DFT results

formula & space group & functional & calculated band gap [eV] & measured \\
\hline
CsIO$_{3}$ & Pmn2$_{1}$ & r²SCAN & 3.43 & CsIO3 (R3m): band gap 4.2 eV (powder) \\
CsAg$_{3}$HgTe$_{3}$ & Cmme & HSE06 & 0.32 & - \\